[r²SCAN] B2 W0.5Mo0.5(110) slab in Pm-3m, 8.9 Å thin film: DOS near EF (about ±0.2 eV) = 0.769 states/eV per atom
[GGA-PBEsol] zinc-blende gallium arsenide in F-43m: lattice constant a = 5.690 Å, average nearest-neighbor distance ⟨dNN⟩ = 2.464 Å, As–neighbour distance averaged over the 4 closest atoms = 2.464 Å [lab value: a = 5.65 Å (zincblende, 298 K)]
[GGA-PBEsol] tetragonal Ag2NiSn(100) slab in P4/nmm, 4.2 Å thin film (remark: doubtful): DOS near EF (about ±0.2 eV) = 0.714 states/eV per atom
[GGA-PBEsol] trigonal InAlAsSb(11-20) slab in P3m1, 6.4 Å thin film: IP = 5.0 eV
[PET-OMAD-S (machine-learned potential)] γ-molybdenum monocarbide: mean atomic volume = 10 Å³/atom
[r²SCAN] hexagonal TaW2N3 in P-6m2, neutral vacancy on the nitrogen sublattice (next to 6 W), calculated in a cell of 24 atoms: DOS near EF (about ±0.4 eV) = 0.262 states/eV per atom
[PET-MAD-S 1.6 (machine-learned potential)] tetragonal thallium gallium telluride (TlGaTe2) in I4/mcm: mean atomic volume = 32 Å³/atom [lab value: volume 30.48 Å³/atom (diffraction)]
[GGA-PBEsol] bcc Fe in Im-3m, (001) surface, 4.2 Å film: WF = 3.9 eV [lab value: work function 4.67 eV ((001) face)]
[r2SCAN+rVV10] monoclinic WMo3S5Se3 in Pm, neutral vacancy on the molybdenum sublattice (next to 4 S and 2 Se), 24-atom cell, μi = μi(pure element) (remark: doubtful: it includes the strain energy of another functional's geometry): formation energy E_f = 6.0 eV
[PET-OMAD-S (machine-learned potential)] monoclinic SnPtTe4 in P2/m, indium atom occupying a tin lattice site, 1 out of 4 (remark: doubtful: it includes the strain energy of another functional's geometry): substitutional energy = -0.1 eV
[GGA-PBE] CaGa in Cmcm, (100) surface, 7.9 Å film (remark: doubtful: it includes the strain energy of another functional's geometry): surface energy γ = 0.7 J m⁻²
[vdW-DF-cx] monoclinic Hf2TiS6 in C2/m, atomically thin sheet, 1-layer-thick film: calculated band gap = 0.6 eV
[GGA-PBE] hexagonal Cs2TiGe3O9 in P63/m, neutral vacancy on the oxygen sublattice (next to 2 Ge), calculated in a cell of 30 atoms: calculated largest eigenvalue gap in the neighborhood of the Fermi level = 2.398 eV, calculated gap between the highest occupied and lowest unoccupied levels = 2.398 eV
[optB86b-vdW] NiAs-type palladium antimonide, platinum atom occupying a palladium lattice site, 1 out of 16: DOS near EF (about ±0.4 eV) = 0.468 states/eV per atom
[PET-OMat-S (machine-learned potential)] monoclinic ZnCd2Hg3S3Te3 in Cm: ΔEf = -0.3 eV atom⁻¹
[GGA-PBEsol] orthorhombic ordered Sc0.6Al0.4N in Immm: bulk modulus = 227 GPa
[HSE06@PBE] monoclinic silica (SiO2) in C2/c: calculated largest eigenvalue gap in the neighborhood of the Fermi level = 7.489 eV, calculated gap between the highest occupied and lowest unoccupied levels = 7.489 eV [lab value: SiO2 (amorphous, fused silica): band gap 9.0 eV (298 K)]
[GGA-PBE] clausthalite (lead selenide), (110) slab, 4.4 Å thin film: IP = 4.7 eV
[LDA] LaCu2InO4 in C2/m, (010) surface, 3.6 Å film: IP = 5.4 eV
[r²SCAN] rhombohedral Mg2Hg2TeSe3 in R3m, bromine atom occupying a selenium lattice site (site 2 of 3), 1 out of 12 (remark: doubtful: it includes the strain energy of another functional's geometry): substitutional energy = 0.0 eV
[GGA-PBE] trigonal GaAlNAs(11-20) slab in P3m1, 3.6 Å thin film: E_vac − E_CBM = 3.1 eV
[revTPSS] TaNb3P4 in Pmm2 (remark: doubtful: it includes the strain energy of another functional's geometry): ΔEf = -1.0 eV atom⁻¹
[GGA-PBE] tetragonal Ta3B2 in P4/mbm, neutral interstitial carbon, 30-atom cell, B-rich growth conditions: formation energy E_f = 1.8 eV
[LDA] trigonal BeZn2S3(11-20) slab in P3m1, 5.5 Å thin film: IP = 6.4 eV
[GGA-PBE] trigonal Pd2AgSn2(11-20) slab in P3m1, 6.7 Å thin film: WF = 4.4 eV
[GGA-PBE] cubic Co3RhAl4 in Im-3m: lattice constant a = 5.792 Å
[HSE06@PBE] rhombohedral AlBN2(11-20) slab in R3m, 7.1 Å thin film: calculated band gap = 3.4 eV
[r2SCAN+D3(BJ)] monoclinic W2Ti2S5Te3 in Cm: mean atomic volume = 21 Å³/atom
[LDA] tetragonal Ti3CN2(001) slab in I4/mmm, 12.7 Å thin film: DOS near EF (about ±0.2 eV) = 0.358 states/eV per atom
[r²SCAN] trirutile magnesium antimonate: lattice constant a = 4.667 Å, unit cell dimension c = 9.265 Å, calculated density = 5.987 g/cm³, average nearest-neighbor distance ⟨dNN⟩ = 1.991 Å, shortest interatomic distance d_min = 1.980 Å [lab value: a = 4.68, c = 9.21 Å (byströmite, tapiolite type), density 5.7 g/cm³ (bystromite)]
[SevenNet-l3i5 (machine-learned potential)] tetragonal Mn3Fe3GaAs in P-4m2: mean atomic volume = 12 Å³/atom
[GGA-PBEsol] lithium fluoride (LiF), (001) surface slab, thickness of about 10 Å, with substitution of the outermost Li by Ag: E_vac − E_CBM = 4.8 eV